DFT results

Calculations on tetragonal Mn2Pd3Ni3 (space group No. 115) with MACE-MPA-0 (machine-learned potential) yield a stiffness matrix element C44 of 93.15 GPa, a polycrystalline Poisson's ratio ν (Hill average) of 0.309, a v_L (polycrystal) of 5.161 km s⁻¹, an aggregate shear-wave velocity V_S of 2.715 km s⁻¹ and a Debye temperature (elastic) of 380.1 K.
Calculations on Ga3P2As (space group P3m1) (on the lattice of In3P2As) with DFT (PBE) (remark: doubtful) yield a stiffness matrix element C44 of 28.73 GPa, a polycrystalline Poisson's ratio ν (Hill average) of -0.028, a v_L (polycrystal) of 4.060 km s⁻¹, an aggregate shear-wave velocity V_S of 2.910 km s⁻¹ and a Debye temperature (elastic) of 310.7 K.
Calculations on Li2NbAsO6 (space group R3) with SevenNet-l3i5 (machine-learned potential) yield a stiffness matrix element C44 of 15.61 GPa, a polycrystalline Poisson's ratio ν (Hill average) of 0.315, a v_L (polycrystal) of 5.402 km s⁻¹, an aggregate shear-wave velocity V_S of 2.809 km s⁻¹ and a Debye temperature (elastic) of 423.5 K.
With PET-OMat-S (machine-learned potential), we obtain for hexagonal MnFe2Co (space group No. 187) a stiffness matrix element C44 of 110.9 GPa, a polycrystalline Poisson's ratio ν (Hill average) of 0.235, a v_L (polycrystal) of 6.337 km s⁻¹, an aggregate shear-wave velocity V_S of 3.730 km s⁻¹ and a Debye temperature (elastic) of 566.5 K.
Calculations on cubic CdAg (space group No. 221) (in the MgAg lattice) with DFT (PBE) yield a stiffness matrix element C44 of 57.63 GPa and a polycrystalline Poisson's ratio ν (Hill average) of 0.399.
With DFT (PBE), we obtain for tetragonal ordered InSb0.5As0.5 (space group No. 115) a stiffness matrix element C44 of 27.86 GPa, a polycrystalline Poisson's ratio ν (Hill average) of 0.280, an empirical Vickers hardness estimate of 3.265 GPa, a v_L (polycrystal) of 3.632 km s⁻¹, an aggregate shear-wave velocity V_S of 2.008 km s⁻¹ and a Debye temperature (elastic) of 207.7 K.
With DFT (PBE), we obtain for tetragonal ordered Hg0.5Cd0.5Te (space group No. 115) a stiffness matrix element C44 of 18.41 GPa.
Calculations on cubic VN (space group No. 225) with DFT (PBEsol) yield a stiffness matrix element C44 of 136.9 GPa, a polycrystalline Poisson's ratio ν (Hill average) of 0.280, a v_L (polycrystal) of 9.560 km s⁻¹, an aggregate shear-wave velocity V_S of 5.286 km s⁻¹ and a Debye temperature (elastic) of 861.0 K. In the lab, it shows a Debye temperature of 420 K (B1, calorimetric, computed per mole of metal atoms only, low-temperature specific heat). In the lab, VN (Fm-3m) shows a C44 of 133 GPa (film, line-focus acoustic microscopy) and a Poisson's ratio of 0.256 (film, VRH average of measured elastic constants).
Calculations on tetragonal RbN3 (space group No. 123) with DFT-LDA yield a stiffness matrix element C44 of -3.07 GPa.
Calculations on Y2ScInN4 (space group I-4m2) with PET-MAD-S 1.6 (machine-learned potential) yield a stiffness matrix element C44 of 114.0 GPa, a polycrystalline Poisson's ratio ν (Hill average) of 0.235, a v_L (polycrystal) of 7.295 km s⁻¹, an aggregate shear-wave velocity V_S of 4.296 km s⁻¹ and a Debye temperature (elastic) of 596.8 K.
With SevenNet-0 (machine-learned potential), we obtain for ThSbSe (space group P4/nmm) a stiffness matrix element C44 of 19.74 GPa, a polycrystalline Poisson's ratio ν (Hill average) of 0.361, a v_L (polycrystal) of 3.382 km s⁻¹, an aggregate shear-wave velocity V_S of 1.578 km s⁻¹ and a Debye temperature (elastic) of 176.4 K.
Calculations on rhombohedral ordered NaLiTe0.5Se0.5 (space group No. 160) with SevenNet-0 (machine-learned potential) yield a stiffness matrix element C44 of 12.66 GPa.
With DFT (PBEsol), we obtain for rhombohedral InBPSb (space group No. 160) (in the InBPAs lattice) a stiffness matrix element C44 of 25.15 GPa, a polycrystalline Poisson's ratio ν (Hill average) of 0.348, a v_L (polycrystal) of 5.469 km s⁻¹, an aggregate shear-wave velocity V_S of 2.641 km s⁻¹ and a Debye temperature (elastic) of 330.1 K.
Calculations on cubic ScRu (space group No. 221) (in the ScPt lattice) with r2SCAN meta-GGA yield a stiffness matrix element C44 of 32.08 GPa, a polycrystalline Poisson's ratio ν (Hill average) of 0.317, a v_L (polycrystal) of 4.939 km s⁻¹, an aggregate shear-wave velocity V_S of 2.555 km s⁻¹ and a Debye temperature (elastic) of 326.4 K.
Calculations on L12 Mg3Sn with DFT-LDA yield a stiffness matrix element C44 of 27.98 GPa, a polycrystalline Poisson's ratio ν (Hill average) of 0.262, a v_L (polycrystal) of 4.968 km s⁻¹, an aggregate shear-wave velocity V_S of 2.822 km s⁻¹ and a Debye temperature (elastic) of 336.4 K.
Calculations on tetragonal W2AuAl5 (space group No. 123) with PET-OMAD-S (machine-learned potential) yield a stiffness matrix element C44 of 81.05 GPa.
With SevenNet-l3i5 (machine-learned potential), we obtain for Y2TiAlO6 (space group P4/mmm) a stiffness matrix element C44 of 60.22 GPa, a polycrystalline Poisson's ratio ν (Hill average) of 0.334, a v_L (polycrystal) of 7.618 km s⁻¹, an aggregate shear-wave velocity V_S of 3.803 km s⁻¹ and a Debye temperature (elastic) of 570.9 K.
With PET-OMat-S (machine-learned potential), we obtain for Ir2Co3Si10 (space group R-3m) a stiffness matrix element C44 of 56.22 GPa.
With r²SCAN+D3(BJ)-ATM, we obtain for rhombohedral Al2NP (space group No. 160) a stiffness matrix element C44 of 57.65 GPa.
With PET-OMat-S (machine-learned potential), we obtain for trigonal Ta3Zr2CrN6 (space group No. 156) a stiffness matrix element C44 of 162.1 GPa.
Calculations on tetragonal MnFeNi4Pd2 (space group No. 115) with PET-OMat-S (machine-learned potential) yield a stiffness matrix element C44 of 104.8 GPa.
Calculations on Hg4SeTe3 (space group P3m1) with SevenNet-l3i5 (machine-learned potential) yield a stiffness matrix element C44 of 9.87 GPa, a polycrystalline Poisson's ratio ν (Hill average) of 0.357, a v_L (polycrystal) of 2.594 km s⁻¹, an aggregate shear-wave velocity V_S of 1.223 km s⁻¹ and a Debye temperature (elastic) of 124.7 K.
Calculations on Mn4CoNi5 (space group P4/mmm) with PET-OMat-S (machine-learned potential) (remark: doubtful: it relaxed to a cell whose proportions differ from the given one's by over 8%) yield a stiffness matrix element C44 of 101.8 GPa.
With GFN1-xTB (tight binding), we obtain for SiGe (space group P-3m1) a stiffness matrix element C44 of 29.37 GPa, a polycrystalline Poisson's ratio ν (Hill average) of 0.292, an empirical Vickers hardness estimate of 5.692 GPa, a v_L (polycrystal) of 5.950 km s⁻¹, an aggregate shear-wave velocity V_S of 3.223 km s⁻¹ and a Debye temperature (elastic) of 376.3 K.
Calculations on PbSi5C3Ge3 (space group P3m1) with PET-OMAD-S (machine-learned potential) yield a stiffness matrix element C44 of 45.28 GPa.
Calculations on RuCo2NiSi8 (space group R3m) with SevenNet-0 (machine-learned potential) yield a stiffness matrix element C44 of 13.94 GPa, a polycrystalline Poisson's ratio ν (Hill average) of 0.458, a v_L (polycrystal) of 5.796 km s⁻¹, an aggregate shear-wave velocity V_S of 1.608 km s⁻¹ and a Debye temperature (elastic) of 229.1 K.
With MACE-MPA-0 (machine-learned potential), we obtain for tetragonal ordered Sr0.5Ca0.5RuO3 (space group No. 123) a stiffness matrix element C44 of 48.38 GPa, a polycrystalline Poisson's ratio ν (Hill average) of 0.371, a v_L (polycrystal) of 6.438 km s⁻¹, an aggregate shear-wave velocity V_S of 2.913 km s⁻¹ and a Debye temperature (elastic) of 422.6 K.
Calculations on cubic NbW3 (space group No. 225) with DFT (PBEsol) yield a stiffness matrix element C44 of 117.0 GPa, a polycrystalline Poisson's ratio ν (Hill average) of 0.304, a v_L (polycrystal) of 5.274 km s⁻¹, an aggregate shear-wave velocity V_S of 2.796 km s⁻¹ and a Debye temperature (elastic) of 368.8 K.
Calculations on tetragonal Hf2Sn2PI (space group No. 99) with PET-OMat-S (machine-learned potential) yield a stiffness matrix element C44 of 23.66 GPa.
With DFT-LDA, we obtain for fluorite-type VH2 a stiffness matrix element C44 of 104.7 GPa, a polycrystalline Poisson's ratio ν (Hill average) of 0.287, a v_L (polycrystal) of 8.188 km s⁻¹, an aggregate shear-wave velocity V_S of 4.479 km s⁻¹ and a Debye temperature (elastic) of 823.4 K.
With SevenNet-0 (machine-learned potential), we obtain for Fe2PtNi (space group R-3m) a stiffness matrix element C44 of 31.54 GPa, a polycrystalline Poisson's ratio ν (Hill average) of 0.405, a v_L (polycrystal) of 4.595 km s⁻¹, an aggregate shear-wave velocity V_S of 1.833 km s⁻¹ and a Debye temperature (elastic) of 262.9 K.
Calculations on rhombohedral Zr3Ge3N8 (space group No. 146) with SevenNet-l3i5 (machine-learned potential) (remark: doubtful: it relaxed to a cell whose proportions differ from the given one's by over 8%) yield a stiffness matrix element C44 of 51.55 GPa, a polycrystalline Poisson's ratio ν (Hill average) of 0.295, a v_L (polycrystal) of 5.938 km s⁻¹, an aggregate shear-wave velocity V_S of 3.204 km s⁻¹ and a Debye temperature (elastic) of 454.1 K.